[Stillinger-Weber (force field)] ZnTe (zinc telluride) (P6422, #181) (remark: doubtful: it relaxed to a cell whose proportions differ from the given one's by over 8%): V/N = 27 Å³/atom; vs measured: ZnTe (F-43m): volume = 28.22 Å³/atom (diffraction)
[r²SCAN+rVV10] Hf4TiSe5Te5 (P3m1), -1.5% uniaxial strain along [1-100]: V/N = 27 Å³/atom
[DFT (LDA)] C14H4I6N4 (P-1) (remark: doubtful): m_e* = 5.29 m_0
[DFT-PBEsol] Ti2NbSb (titanium niobium antimonide) (P4/mmm, #123): formation energy from the elements = -0.4 eV/atom
[DFT (LDA)] SrMg2NiF8 (strontium magnesium nickel fluoride) (P2/m, #10), 120° spin-spiral state: magnetic moment = 0.0 Bohr magnetons per atom
[DFT-HSE06] Ca2Y2O4IBr (P4mm): calculated band-gap energy = 4.0 eV
[AM05] LiOsBr6 (R-3m), at 1 GPa: density of states N(E) averaged over approximately E_F ± 0.2 eV = 0.992 states/eV per atom
[vdW-DF-cx] Au3LiNaKP2 (R3m, #160): V/N = 22 Å³/atom
[DFT-PBEsol] ordered In0.5Ga0.5Cl3 (C2, #5) (remark: doubtful: it includes the strain energy of another functional's geometry): formation energy from the elements = -1.2 eV/atom
[r²SCAN+SOC] intermetallic PdCuSn4 (P4/mmm, #123): density of states N(E) averaged over approximately E_F ± 0.2 eV = 0.319 states/eV per atom
[PBEsol+DMFT] Ti4CrN4 (titanium chromium nitride) (I4/m, #87), under biaxial strain of +1.2% in the (001) plane: largest screened d-shell local moment in the paramagnetic phase = 1.278 μ_B, maximum instantaneous local moment of a d shell = 2.319 μ_B, quasiparticle mass renormalization = 1.890
[DFT-PBEsol] intermetallic Ru2MoAl7Co (Cm, #8) (remark: without LO-TO splitting): ω_max(Γ) = 400 cm-1